SCAN predicts that 1T-VCl$_2$ has a V spin magnetic moment m$_s$ of 2.44 μ_B.
OFR2 predicts that tetragonal V$_5$Si$_3$ has a V spin magnetic moment m$_s$ of 0.00 μ_B.
DFT (LDA) predicts that VCl$_3$ [R$\bar{3}$] has a V spin magnetic moment m$_s$ of 1.60 μ_B.
revTPSS predicts that V [Im$\bar{3}$m] has a V spin magnetic moment m$_s$ of 0.00 μ_B.
optB88-vdW predicts that V$_5$Ge$_3$ [I4/mcm] has a V spin magnetic moment m$_s$ of 0.00 μ_B.
PBE+D3 predicts that GaV$_4$S$_8$ [F$\bar{4}$3m] has a V spin magnetic moment m$_s$ of 0.57 μ_B. In the lab, GaV4S8 (rhombohedral lacunar spinel, R3m) shows an ordered moment of 0.22 μB (for V, 1.5 K, powder neutron diffraction).
DFT (LDA) predicts that full-Heusler Ru$_2$VGe has a V spin magnetic moment m$_s$ of 0.74 μ_B.
r2SCAN+rVV10 gives full-Heusler Ni$_2$VSn a V spin magnetic moment m$_s$ of 1.53 μ_B.
DFT (LDA) predicts that rock-salt VN [Fm-3m] has a V spin magnetic moment m$_s$ of 0.00 μ_B.
HSE06+D3 predicts that Sr2(VO)3(SeO3)5 [Pnma] has a V spin magnetic moment m$_s$ of 0.70 μ_B.
r2SCAN+rVV10 predicts that V$_6$O$_{13}$ [C2/m] has a V spin magnetic moment m$_s$ of 0.74 μ_B and an O spin magnetic moment m$_s$ of 0.14 μ_B.
vdW-DF3-opt2 predicts that A15 V3Ge [Pm-3n] has a V spin magnetic moment m$_s$ of 0.00 μ_B.